crystal, symmetry, case, method, remark, result, experiment
p-chloranil (C6Cl4O2), -, (001) plane strained biaxially by +4.5%, CHGNet 0.3.0+D3(BJ) (machine-learned potential), doubtful: it relaxed to a cell whose proportions differ from the given one's by over 8%, atomic volume 16.6 Å³ per atom, "unstrained C6Cl4O2 (P21/c): volume 17.01 Å³/atom (100 K, diffraction)"
Sc2SnSb, Cmcm, -, MACE-MPA-0 (machine-learned potential), -, Hill-averaged shear modulus GH 37.76 GPa; isotropic Young's modulus in the Voigt–Reuss–Hill (VRH) scheme 95.28 GPa; ν (Hill average) 0.262; vL (polycrystal) 4.588 km s⁻¹; S-wave velocity of the polycrystalline material 2.607 km s⁻¹; elastic Debye temperature θD 296.3 K, -
ZnTaVO6, Cm, -, r2SCAN-L, -, heat of formation -2.46 eV per atom, -
PtAgCuAl, Pmmm, -, GGA-PBEsol, -, minimum optical phonon frequency ω_min at the Γ point (imaginary modes negative) 88.20 cm⁻¹, -
Nb2WReTe8, Pmm2, -, r²SCAN, -, DOS within ~0.4 eV of EF 0.505 states/eV per atom, -
KRuO3, P2_1/m, -, SevenNet-0 (machine-learned potential), -, Hill-averaged shear modulus GH 17.12 GPa; isotropic Young's modulus in the Voigt–Reuss–Hill (VRH) scheme 46.06 GPa; ν (Hill average) 0.345; vL (polycrystal) 4.154 km s⁻¹; S-wave velocity of the polycrystalline material 2.021 km s⁻¹; elastic Debye temperature θD 274.7 K, -
AmBi, R-3m, -, HISS, -, DOS within ~0.4 eV of EF 0.722 states/eV per atom; largest atomic spin magnetic moment 6.586 μ_B, -
MoTi3NiSi7, Pmm2, fixed MoCo3NiSi7 cell, r²SCAN, -, average nearest-neighbor distance 2.216 Å; Ti-site bond length averaged over the 8 nearest neighbours 2.378 Å, -